Computed values

[SCAN] potassium tetrafluoroscandate (I-4m2): atomic volume = 15.9 Å³ per atom [experiment: KScF4 (C2/m): volume 16.71 Å³/atom (293 K, diffraction)]
[PBE+D3(BJ)] CdPTe3 (C2/m), ε_[100] = -1.5%, uniaxial: maximum distance from Cd to its first-shell neighbors = 3.006 angstrom